Relaxed structures from a DFT study of SiGe (F-43m) with Be on 3.12% of the Ge sites (7.3×10²⁰ cm⁻³); ordered alloy, periodic array of neutral dopants, at the undoped r2SCAN lattice

They can include metastable forms, forms that only their symmetry keeps from distorting, and reference structures, such as a clean host or a free molecule. Many lattices were held, and may come from another functional.

A doped cell (1 Be, 31 Ge and 32 Si atoms), relaxed in r2SCAN on the undoped crystal's lattice:
64
Lattice="11.0936 0 0 0 11.0936 0 0 0 11.0936" pbc="T T T"
Be 0.004 0.002 0.001
Ge 5.551 0.004 0.007
Ge 2.746 2.746 0.025
Ge 5.553 5.548 -0.001
Ge 0.003 5.551 0.007
Ge 8.352 8.352 0.026
Si 1.29 1.289 1.288
Si 9.809 9.808 1.287
Si 6.952 1.388 1.388
Si 9.711 4.147 1.386
Si 4.155 4.155 1.38
Si 6.944 6.943 1.383
Si 1.387 6.952 1.388
Si 4.147 9.711 1.386
Ge 2.745 0.025 2.746
Ge 0.025 2.744 2.745
Ge 11.07 8.352 2.746
Ge 8.353 11.07 2.745
Ge 5.547 2.771 2.77
Ge 2.772 5.547 2.77
Ge 8.325 5.548 2.771
Ge 5.548 8.324 2.77
Si 9.712 1.384 4.148
Si 1.384 9.712 4.148
Si 4.155 1.381 4.153
Si 1.385 4.151 4.151
Si 6.935 4.16 4.161
Si 4.16 6.936 4.161
Si 9.715 6.941 4.154
Si 6.945 9.711 4.151
Ge 5.554 0.001 5.546
Ge 2.772 2.77 5.548
Ge 8.326 2.771 5.548
Ge 0.008 5.548 5.547
Ge 2.77 8.327 5.548
Ge 8.328 8.326 5.547
Ge 0.003 0.004 5.553
Ge 5.551 5.55 5.554
Si 6.944 1.383 6.943
Si 4.159 4.159 6.938
Si 9.716 4.155 6.94
Si 1.384 6.944 6.944
Si 6.94 6.941 6.941
Si 4.156 9.715 6.94
Si 1.388 1.387 6.952
Si 9.711 9.711 6.95
Ge 5.548 2.768 8.326
Ge 2.769 5.548 8.328
Ge 8.329 5.547 8.326
Ge 5.546 8.328 8.328
Ge 8.351 0.025 8.352
Ge 11.07 2.746 8.351
Ge 0.025 8.351 8.351
Ge 2.747 11.07 8.351
Si 4.148 1.384 9.713
Si 1.383 4.148 9.713
Si 6.944 4.152 9.711
Si 4.154 6.941 9.714
Si 9.712 6.949 9.712
Si 6.949 9.712 9.713
Si 9.808 1.288 9.808
Si 1.289 9.807 9.807
Ge 8.353 2.745 11.07
Ge 2.747 8.351 11.07
